As measured, SrTiO3 (Pm-3m) has a volume of 11.85 Å³/atom (diffraction).
Task: estimate the PBE result for cubic SrTiO3 (Pm-3m).
Answer: average volume per atom 12.2 Å³ per atom

Q: What does GFN1-xTB (tight binding) give for W4S7Se (No. 156) (+0.8% isotropic strain within the (0001) plane)?
A: The average volume per atom is 17.5 Å³ per atom.

Measurements on TaNaO3 (Pm-3m) find a volume of 12.15 Å³/atom (diffraction).
Q: What does vdW-DF-C09 give for cubic TaNaO3 (No. 221)?
A: The average volume per atom is 12.3 Å³ per atom.

Q: What does GFN1-xTB (tight binding) give for In5P4As (No. 82)?
A: The average volume per atom is 26.9 Å³ per atom.

Q: What does r2SCAN give for stannite Cu2CdSnS4 (I-42m)?
A: The average volume per atom is 21.2 Å³ per atom.

Q: What does PBE give for VTiHfN3 (No. 12)?
A: The average volume per atom is 10.2 Å³ per atom.

Task: estimate the PBEsol result for MoV2S6 (No. 136) (at 5 gigapascals).
Answer: average volume per atom 16.5 Å³ per atom

Task: estimate the PET-OMat-S (machine-learned potential) result for EuCO3 (No. 160) (at 6 gigapascals).
Answer: average volume per atom 12.0 Å³ per atom

In experiments on unstrained CsO3Cl (R3m), the volume is 19.67 Å³/atom (298 K, diffraction).
Task: estimate the PBE result for CsO3Cl (R3m) (+0.75% biaxial strain in the (11-20) plane).
Answer: average volume per atom 21.8 Å³ per atom

Experimentally, unstrained Mn5O8 (C2/m) has a volume of 10.42 Å³/atom (diffraction).
Task: estimate the PBEsol result for Mn5O8 (No. 12) (+1% isotropic strain within the (001) plane) (remark: doubtful: this method may have relaxed the cell to another structure than the given one).
Answer: average volume per atom 10.1 Å³ per atom

Q: What does GFN1-xTB (tight binding) give for GeSi2 (Imm2) (at 1 GPa)?
A: The average volume per atom is 22.5 Å³ per atom.

Q: What does PBEsol give for Ta3NbC4 (C2/m)?
A: The average volume per atom is 11.0 Å³ per atom.